Calculated properties

Ti3Sn (Fm-3m); DFT (r2SCAN); magnetization M: 0.48 μB/atom
Ba2TiTaO6 (P4/mmm); DFT (PBE); magnetization M: 0.02 μB/atom
monoclinic Ni4SiPd3 (Pm), alternating spin-up and spin-down (010) planes; DFT (PBE); magnetization M: 0.00 μB/atom
Sr2RuNbO6 (P4/mmm), -2% uniaxial strain along [110]; DFT (PBE); magnetization M: 0.12 μB/atom
CoAg2Cu (R3m), -3% uniaxial strain along [0001]; DFT (PBEsol); magnetization M: 0.43 μB/atom
trigonal Ti2VSnSe8 (P-3m1); PBE+D3(BJ); magnetization M: 0.09 μB/atom
monoclinic Fe3Ni3C2 (C2), uniaxial strain ε = -4.5% along [001]; DFT (r2SCAN); magnetization M: 0.95 μB/atom
hexagonal AlCo3 (P-6m2), lattice fixed to that of FeCo3; DFT (r2SCAN); magnetization M: 1.23 μB/atom
cubic MnSO4 (F-43m), pressure: 1.5 GPa; DFT (PBEsol); magnetization M: 0.83 μB/atom
tetragonal VAu4 (I4/m), ε_biax = +2.4% in the (110) plane; DFT (PBE); magnetization M: 0.42 μB/atom [lab value: unstrained VAu4 (I4/m): saturation moment per atom 0.2013 μB (pulsed-field magnetization)]
orthorhombic ZrCo3Si4 (Pmm2); DFT (PBE); magnetization M: 0.03 μB/atom
orthorhombic InNiZrF7 (Cmcm); PBE+U; magnetization M: 0.20 μB/atom
hexagonal WReS4 (P-6m2), pressure: 1.5 GPa; optB88-vdW; magnetization M: 0.04 μB/atom
orthorhombic Cs6VSiF14 (Cmmm); DFT (r2SCAN); magnetization M: 0.05 μB/atom
SrFeNO2 (P4/mmm), +2% biaxial strain in the (001) plane; DFT (r2SCAN); magnetization M: 0.50 μB/atom
cubic FeF3 (Pm-3m), ε_biax = +1.6% in the (001) plane; DFT (PBEsol); magnetization M: 1.24 μB/atom
rhombohedral TiBiFe2O6 (R3), ε_biax = +1.5% in the (0001) plane; revTPSS; magnetization M: 0.01 μB/atom
ScTiCu2 (P4/mmm), -1.2% biaxial strain in the (001) plane; DFT (r2SCAN); magnetization M: 0.16 μB/atom
RuNbO4 (Cmmm); HSEsol; magnetization M: 0.18 μB/atom
trigonal HfVS4 (P-3m1); DFT (r2SCAN); magnetization M: 0.17 μB/atom
monoclinic SbFeO2F2 (C2/c), ε_biax = +1% in the (100) plane; DFT-LDA; magnetization M: 0.00 μB/atom
MnSb2Se4 (C2/m), spins ferromagnetic; optB88-vdW; magnetization M: 0.71 μB/atom
cubic LiCNi3 (Pm-3m); AM05; magnetization M: 0.00 μB/atom
tetragonal La2RuAlO6 (I4/m), ε_biax = +0.5% in the (001) plane; DFT (PBEsol); magnetization M: 0.10 μB/atom
tetragonal Sr2RuSnO6 (P4/mmm); DFT (PBEsol) (remark: doubtful); magnetization M: 0.14 μB/atom
monoclinic MnFe3 (C2/m), pressure: 2 GPa; DFT-LDA; magnetization M: 0.00 μB/atom
Na2IrO3 (C2/m); DFT (PBEsol); magnetization M: 0.17 μB/atom
trigonal Ag2MnN2 (P-3m1); LDA (VWN); magnetization M: 0.46 μB/atom
SbVSe4 (P-6m2); PBE+D2; magnetization M: 0.15 μB/atom
orthorhombic HfNb2TiO8 (Cmm2), ε_biax = +3% in the (010) plane; DFT-LDA; magnetization M: 0.07 μB/atom
cubic Mn3Pd (Pm-3m); DFT (PBE) (remark: not the ground state); magnetization M: 0.38 μB/atom
rhombohedral CaFe3Mn4O12 (R-3); PBE+U; magnetization M: 0.00 μB/atom